{"compound": "Sn₂ZrCu₂Ca", "space_group": "#160", "method": "GGA-PBE", "energy of formation [eV/atom]": -0.40}
{"compound": "MoW₃S₇Te", "space_group": "#8", "method": "GLLB-SC", "hole mass (harmonic mean over directions) [m_e]": 0.847}
{"compound": "NbTiC₂", "space_group": "#166", "method": "r2SCAN+rVV10", "density of states within about 0.2 eV of the Fermi level [states/eV per atom]": 0.301, "mean Fermi velocity [10⁵ m/s]": 6.507}
{"compound": "NbScS₂Se₂", "space_group": "#156", "method": "PBE+D3(BJ)", "density of states within about 0.4 eV of the Fermi level [states/eV per atom]": 0.700}
{"compound": "SnGeSe₂", "space_group": "#26", "system": "2D sheet, 1 layer", "method": "HSE06@PBE", "remark": "doubtful", "ionization energy [eV]": 4.98}
{"compound": "Sn₂Ni₃Ag₂ (001)", "space_group": "#12", "system": "15.2 Å film", "method": "r²SCAN", "calculated band gap [eV]": 0.00}
{"compound": "V2O5", "system": "(010) film, about 12 Å thick, with S for the outermost O", "method": "HSE", "ionization energy [eV]": 7.35}
{"compound": "KRbH₂ (11-20)", "space_group": "#166", "system": "4.1 Å film", "method": "PET-OMAD-S (machine-learned potential)", "surface energy [J/m2]": 0.24}
{"compound": "bismuth selenide", "space_group": "#62", "method": "GGA-PBEsol", "lattice constant a [Å]": 11.71, "lattice constant b [Å]": 4.106, "lattice constant c [Å]": 11.40, "density [g/cm³]": 7.934, "mean distance to the nearest neighbour [Å]": 2.797, "shortest distance between two atoms [Å]": 2.746, "measured": "a = 11.83, b = 4.09, c = 11.62 Å (diffraction, on the paper's own axes); Bi2Se3 (R-3m): density = 7.51 g/cm³ (298 K)"}
{"compound": "ZrTaC2", "space_group": "R-3m", "system": "neutral Ta vacancy, 28-atom cell, from the pure elements", "method": "PET-OMAD-S (machine-learned potential)", "defect formation energy [eV]": 6.88}
{"compound": "magnesium germanium nitride (11-20)", "space_group": "#156", "system": "9.6 Å film", "method": "RPBE", "electron affinity [eV]": 3.59}
{"compound": "Ge₃C (11-20)", "space_group": "#156", "system": "5.4 Å film", "method": "r²SCAN", "density of states within about 0.2 eV of the Fermi level [states/eV per atom]": 0.542}